CdSiN2 (R3m) | PBE | lattice constant a 3.169 angstrom | lattice parameter c 17.31 angstrom | ρ 5.575 g/cc | nearest-neighbor distance averaged over all atoms 1.846 angstrom | shortest bond length from N to its first coordination sphere 1.636 angstrom | first-shell N bond distance (max.) 1.940 angstrom
wurtzite InP (P63mc), +1% uniaxial strain along [0001] | r²SCAN | lattice constant a 4.160 angstrom | lattice parameter c 6.913 angstrom | ρ 4.672 g/cc | nearest-neighbor distance averaged over all atoms 2.558 angstrom | shortest bond length from In to its first coordination sphere 2.558 angstrom | first-shell In bond distance (max.) 2.576 angstrom; vs lab value: InP (P63mc): a = 4.142, c = 6.801 Å (nanostructure, X-ray diffraction); unstrained InP (cubic, F-43m): density 4.79 g/cm³
Al-Cu compound AlCu (P4/mmm), +2.25% equibiaxial strain in (001) | PBEsol | lattice constant a 2.881 angstrom | lattice parameter c 3.183 angstrom | ρ 5.688 g/cc | nearest-neighbor distance averaged over all atoms 2.586 angstrom | shortest bond length from Cu to its first coordination sphere 2.586 angstrom | first-shell Cu bond distance (max.) 2.881 angstrom; vs lab value: unstrained AlCu (body-centered orthorhombic): density 5.13 g/cm³
PbSnBr2I2 (Pm), +0.8% equibiaxial strain in (001) | rev-vdW-DF2 | lattice constant a 7.752 angstrom | b 4.483 angstrom | lattice parameter c 33.27 angstrom | ρ 5.311 g/cc | nearest-neighbor distance averaged over all atoms 3.097 angstrom | shortest bond length from Sn to its first coordination sphere 2.964 angstrom
ordered Cs2Hf0.5Ti0.5Cl6 (R-3m), at 8 GPa | PBEsol | lattice constant a 6.631 angstrom | lattice parameter c 32.45 angstrom | ρ 4.771 g/cc | nearest-neighbor distance averaged over all atoms 2.563 angstrom | shortest bond length from Cs to its first coordination sphere 3.292 angstrom | first-shell Cs bond distance (max.) 3.336 angstrom
SiGe (Cc) | PBEsol | lattice constant a 11.74 angstrom | b 6.775 angstrom | lattice parameter c 6.461 angstrom | ρ 3.907 g/cc | nearest-neighbor distance averaged over all atoms 2.374 angstrom | angle between the a and c axes of the conventional cell 90.03 deg
Ti5CN4 (I4/m), -0.8% equibiaxial strain in (001) | r²SCAN | lattice constant a 6.685 angstrom | lattice parameter c 4.268 angstrom | ρ 5.352 g/cc | nearest-neighbor distance averaged over all atoms 2.096 angstrom | shortest bond length from Ti to its first coordination sphere 2.090 angstrom | first-shell Ti bond distance (max.) 2.141 angstrom
TaZrN2 (tantalum zirconium nitride) (P3m1), at 6 GPa | PBE | lattice constant a 3.272 angstrom | lattice parameter c 5.957 angstrom | ρ 9.027 g/cc | nearest-neighbor distance averaged over all atoms 2.021 angstrom
MgIn (P4/mmm), -2% biaxial strain in the (110) plane | PBE | lattice constant a 3.257 angstrom | lattice parameter c 4.343 angstrom | ρ 5.017 g/cc | nearest-neighbor distance averaged over all atoms 3.133 angstrom | shortest bond length from Mg to its first coordination sphere 3.133 angstrom | first-shell Mg bond distance (max.) 3.257 angstrom; vs lab value: unstrained MgIn (L1_0, P4/mmm): a = 4.58 Å (face-centred tetragonal cell)
SiCO4 (P21), -2.4% equibiaxial strain in (001) | PBEsol | lattice constant a 4.370 angstrom | b 4.166 angstrom | lattice parameter c 6.293 angstrom | ρ 3.017 g/cc | nearest-neighbor distance averaged over all atoms 1.458 angstrom | shortest bond length from O to its first coordination sphere 1.367 angstrom
NbW3S8 (Pmm2), +2.4% biaxial strain in the (010) plane | r2SCAN+D3(BJ) | lattice constant a 3.288 angstrom | b 12.16 angstrom | lattice parameter c 5.700 angstrom | ρ 6.564 g/cc | nearest-neighbor distance averaged over all atoms 2.427 angstrom | shortest bond length from S to its first coordination sphere 2.410 angstrom
altaite (lead monotelluride) | PBE | lattice constant a 6.563 angstrom | ρ 7.868 g/cc | nearest-neighbor distance averaged over all atoms 3.281 angstrom | shortest bond length from Pb to its first coordination sphere 3.281 angstrom | first-shell Pb bond distance (max.) 3.281 angstrom; vs lab value: a = 6.462 Å (rocksalt, 300 K), density 8.16 g/cm³ (given as specific gravity)
Au4In7Sb (gold indium antimonide) (Amm2), uniaxial strain ε = -1.5% along [010] | PBEsol | lattice constant a 4.667 angstrom | b 9.185 angstrom | lattice parameter c 13.18 angstrom | ρ 10.07 g/cc | nearest-neighbor distance averaged over all atoms 2.816 angstrom | shortest bond length from Sb to its first coordination sphere 2.837 angstrom
In2GaAlP4 (Cm), -3% biaxial strain in the (001) plane | r²SCAN | lattice constant a 12.91 angstrom | b 3.889 angstrom | lattice parameter c 7.120 angstrom | ρ 4.230 g/cc | nearest-neighbor distance averaged over all atoms 2.382 angstrom | shortest bond length from Ga to its first coordination sphere 2.338 angstrom
ordered MoSe1.5Te0.5 (Imm2), -3% equibiaxial strain in (010) | r2SCAN+D3(BJ) | lattice constant a 3.259 angstrom | b 27.12 angstrom | lattice parameter c 5.636 angstrom | ρ 7.419 g/cc | nearest-neighbor distance averaged over all atoms 2.541 angstrom | shortest bond length from Se to its first coordination sphere 2.506 angstrom
Co4BC (I422), moments aligned ferromagnetically | PBEsol | lattice constant a 4.840 angstrom | lattice parameter c 4.266 angstrom | ρ 8.594 g/cc | nearest-neighbor distance averaged over all atoms 2.087 angstrom
ordered Zr0.8Hf0.2O2 (R-3m), +1% equibiaxial strain in (0001) | PBEsol | lattice constant a 3.614 angstrom | lattice parameter c 43.30 angstrom | ρ 7.156 g/cc | nearest-neighbor distance averaged over all atoms 2.175 angstrom | shortest bond length from Hf to its first coordination sphere 2.162 angstrom | first-shell Hf bond distance (max.) 2.201 angstrom
TiSSe, sheet | PBE | lattice constant a 3.477 angstrom | nearest-neighbor distance averaged over all atoms 2.469 angstrom | thickness between the outermost atoms 2.963 angstrom
θ-CuGa2, -1.5% equibiaxial strain in (001) | PBEsol | lattice constant a 2.767 angstrom | lattice parameter c 5.781 angstrom | ρ 7.618 g/cc | nearest-neighbor distance averaged over all atoms 2.504 angstrom | shortest bond length from Ga to its first coordination sphere 2.476 angstrom | first-shell Ga bond distance (max.) 2.767 angstrom; vs lab value: unstrained CuGa2 (P4/mmm): a = 2.83, c = 5.839 Å (diffraction)
Sn4AsF4Cl (Cm) | rev-vdW-DF2 | lattice constant a 9.526 angstrom | b 7.695 angstrom | lattice parameter c 5.804 angstrom | ρ 5.178 g/cc | nearest-neighbor distance averaged over all atoms 2.333 angstrom | angle between the a and c axes of the conventional cell 94.58 deg
ordered In0.25Ga0.75Se0.5S0.5 (P3m1), uniaxial strain ε = +2% along [11-20] | PBE+D3(BJ) | lattice constant a 3.751 angstrom | lattice parameter c 15.87 angstrom | ρ 4.630 g/cc | nearest-neighbor distance averaged over all atoms 2.463 angstrom | shortest bond length from In to its first coordination sphere 2.600 angstrom | first-shell In bond distance (max.) 2.615 angstrom
HfTiTa2Nb2C6 (P3m1), -1.2% uniaxial strain along [0001] | PBEsol | lattice constant a 3.157 angstrom | lattice parameter c 15.21 angstrom | ρ 10.71 g/cc | nearest-neighbor distance averaged over all atoms 2.210 angstrom | shortest bond length from Nb to its first coordination sphere 2.221 angstrom | first-shell Nb bond distance (max.) 2.226 angstrom
ordered Cs0.5Li0.5Cl0.5Br0.5 (R3m), at 0.5 GPa | PBE | lattice constant a 4.274 angstrom | lattice parameter c 22.89 angstrom | ρ 3.511 g/cc | nearest-neighbor distance averaged over all atoms 2.969 angstrom | shortest bond length from Br to its first coordination sphere 2.835 angstrom | first-shell Br bond distance (max.) 2.835 angstrom
ordered Ru2Hf0.5Zr0.5Si2 (P4/mmm) | r²SCAN | lattice constant a 4.077 angstrom | lattice parameter c 9.278 angstrom | ρ 8.468 g/cc | nearest-neighbor distance averaged over all atoms 2.486 angstrom
Pb-Sn compound PbSn2 (P2) | PBEsol | lattice constant a 3.194 angstrom | b 25.37 angstrom | lattice parameter c 4.491 angstrom | ρ 8.678 g/cc | nearest-neighbor distance averaged over all atoms 3.063 angstrom | angle between the a and c axes of the conventional cell 110.8 deg
WTiMo2Te8 (tungsten titanium molybdenum telluride) (Cm), +1.5% equibiaxial strain in (100) | rev-vdW-DF2 | lattice constant a 28.02 angstrom | b 3.623 angstrom | lattice parameter c 6.308 angstrom | ρ 7.688 g/cc | nearest-neighbor distance averaged over all atoms 2.748 angstrom | shortest bond length from W to its first coordination sphere 2.751 angstrom
ordered Ge1.5Si1.5N4 (Imm2), -2% equibiaxial strain in (001) | PBE | lattice constant a 5.566 angstrom | b 5.589 angstrom | lattice parameter c 8.177 angstrom | ρ 5.408 g/cc | nearest-neighbor distance averaged over all atoms 1.854 angstrom | shortest bond length from Ge to its first coordination sphere 1.854 angstrom
Au2ZnGeS4 (I-42m) | PBEsol | lattice constant a 5.368 angstrom | lattice parameter c 11.51 angstrom | ρ 6.613 g/cc | nearest-neighbor distance averaged over all atoms 2.326 angstrom
InGaSeTe (P-6m2) | PBE+D3(BJ) | lattice constant a 4.044 angstrom | lattice parameter c 16.70 angstrom | ρ 5.491 g/cc | nearest-neighbor distance averaged over all atoms 2.646 angstrom | shortest bond length from Se to its first coordination sphere 2.561 angstrom | first-shell Se bond distance (max.) 2.561 angstrom
ordered Hf0.5Ti0.5S2 (P-3m1), +1% equibiaxial strain in (0001) | r2SCAN+D3(BJ) | lattice constant a 3.558 angstrom | lattice parameter c 11.48 angstrom | ρ 4.678 g/cc | nearest-neighbor distance averaged over all atoms 2.487 angstrom | shortest bond length from Hf to its first coordination sphere 2.520 angstrom | first-shell Hf bond distance (max.) 2.520 angstrom
MgAg2Cd (Fm-3m) | PBE | lattice constant a 6.715 angstrom | ρ 7.732 g/cc | nearest-neighbor distance averaged over all atoms 2.908 angstrom; vs lab value: a = 6.639 Å (diffraction)
rock-salt indium mononitride (Fm-3m) | PBEsol | lattice constant a 4.641 angstrom | ρ 8.560 g/cc | nearest-neighbor distance averaged over all atoms 2.320 angstrom | shortest bond length from N to its first coordination sphere 2.320 angstrom | first-shell N bond distance (max.) 2.320 angstrom; vs lab value: InN (P63mc): density 7 g/cm³